DFT results

DFT-r2SCAN run on orthorhombic Ni3RuSi2 (nickel ruthenium silicide) (Pmc21, No. 26), (010) slab, no spin finished: work function Φ = 4.92 eV
DFT-PBEsol run on MoCoB2 (Pnma), (210) surface, no spin finished: work function Φ = 4.99 eV
DFT-r2SCAN run on Ti3CN2 (Immm), (105) surface finished: work function Φ = 2.91 eV
DFT-r2SCAN run on hcp Gd (P63/mmc), (10-10) surface finished: work function Φ = 3.21 eV; vs expt.: Gd (P63/mmc): work function = 3.1 eV
DFT-r2SCAN run on orthorhombic WP(011) slab finished: work function Φ = 5.02 eV
DFT-r2SCAN run on monoclinic Fe5Ge2 (iron germanide) (C2/m, No. 12), (111) slab finished: work function Φ = 4.29 eV
DFT-r2SCAN run on tetragonal Hf2CuGe2 (hafnium copper germanide) (P4/mbm, No. 127), (100) slab finished: work function Φ = 4.17 eV
DFT-r2SCAN run on hexagonal HfB2(11-22) slab finished: work function Φ = 3.92 eV; vs expt.: HfB2 (P6/mmm): work function = 3.83 eV